Crystal & Symmetry & Case & measured & Theory & Remark & Result \\
\hline
C18H16O4S2 & P2_1/c & P = 4 GPa & - & rVV10 & doubtful: the cell isn't fully relaxed & calculated lowest direct bandgap 2.504 eV \\
NaLiZnS2 & P3m1 & ε_biax = +1.5% in the (0001) plane & unstrained NaLiZnS2 (alloy, P-3m1): band gap = 3.41 eV (UV-Vis transmission) & hybrid DFT (HSE06) & - & calculated lowest direct bandgap 2.914 eV; hole eff. mass (directional harmonic avg.) 0.758 m_e \\
CsPbI3 & Cmcm & - & - & DFT (PBEsol) & - & calculated lowest direct bandgap 2.279 eV \\
CI3F3Si & C2/m & P = 3 GPa & - & HSE06+D3 & - & calculated lowest direct bandgap 3.602 eV; hole eff. mass (directional harmonic avg.) 1.294 m_e \\